Computed values

TiWAl6 in P4/mmm
functional: DFT-PBE
mass per unit volume: 5.294 g/cm^3
average distance from each atom to its closest neighbor: 2.701 Å
unit cell dimension a: 3.820 Å
cell parameter along the c axis: 8.461 Å
average W-site bond length (12 nearest neighbors): 2.802 Å

MoSn3S8 in R-3m, +2.4% biaxial strain in the (0001) plane
functional: PET-MAD-S 1.6 (machine-learned potential)
total energy per atom referenced to zero strain: 6.505 meV atom⁻¹
⟨σ∥⟩ (tension positive): 1.763 GPa

PdNi in Fd-3m
functional: DFT-PBE
remark: doubtful: it includes the strain energy of another functional's geometry
total-energy difference E − E(ordered R-3m): 6.985 meV atom⁻¹

β′-CuZn
functional: LDA (VWN)
near-Fermi-level density of states (DOS, window half-width ≈ 0.2 eV): 0.244 states/eV per atom

K3NaCr2O8 in P-3m1, +3% uniaxial strain along [0001]
functional: DFT-PBEsol
average volume per atom: 16.0 Å³/atom
expt.: unstrained K3NaCr2O8 (P-3m1): volume = 15.96 Å³/atom (diffraction)

Au2AgInSn4 in P2/m, on the lattice of Au2CuInSn4
functional: DFT-PBEsol
near-Fermi-level density of states (DOS, window half-width ≈ 0.2 eV): 0.411 states/eV per atom

Mg4SSe2Te in Cm
functional: PET-OMAD-S (machine-learned potential)
Voigt–Reuss–Hill shear modulus: 13.93 GPa
polycrystalline Young's modulus (Hill): 37.83 GPa
Poisson's ratio (Voigt–Reuss–Hill average): 0.357
polycrystalline longitudinal sound velocity: 4.418 km/s
transverse acoustic velocity vT in polycrystalline form: 2.081 km/s
θD from elastic constants: 233.1 K

A15 V3Si in Pm-3n
functional: DFT-PBEsol
near-Fermi-level density of states (DOS, window half-width ≈ 0.2 eV): 1.489 states/eV per atom

Cs4Au6S5 in P31m, -0.5% uniaxial strain along [11-20]
functional: PET-OMat-S+D3(BJ) (machine-learned potential)
average volume per atom: 32.1 Å³/atom
expt.: unstrained Cs4Au6S5 (P31m): volume = 32.04 Å³/atom (diffraction)

ZnSnF6 in Pm, +2% biaxial strain in the (100) plane, other dimensions held
functional: HSE06@PBE
calculated energy band gap: 3.93 eV

ordered PbS0.5Se0.5 in R-3m
functional: DFT (LDA)
lowest optical-branch frequency at the BZ center (negative for an imaginary mode): 56.17 cm^-1

Sn in Pm-3m
functional: rev-vdW-DF2
unit cell dimension a: 3.070 Å
mass per unit volume: 6.811 g/cm^3
average distance from each atom to its closest neighbor: 3.070 Å
minimum distance from Sn to any other atom: 3.070 Å
expt.: Sn (A5, I41/amd): density = 7.3 g/cm³ (298 K)

NbWO4 in Cmmm
functional: AM05
remark: doubtful: the average over energy may be far from the value at the Fermi level itself, and can even change the other way
near-Fermi-level density of states (DOS, window half-width ≈ 0.2 eV): 0.495 states/eV per atom

ZnScGaO4 in R3m
functional: BLYP
remark: doubtful: it includes the strain energy of another functional's geometry
E_form: -2.45 eV per atom

GaNbO2Se2 in Cmmm
functional: CHGNet 0.3.0 (machine-learned potential)
average volume per atom: 16.9 Å³/atom

ZrSnSe4 in P-4m2
functional: DFT-PBEsol
unit cell dimension a: 4.578 Å
cell parameter along the c axis: 6.999 Å
mass per unit volume: 5.952 g/cm^3
average distance from each atom to its closest neighbor: 2.659 Å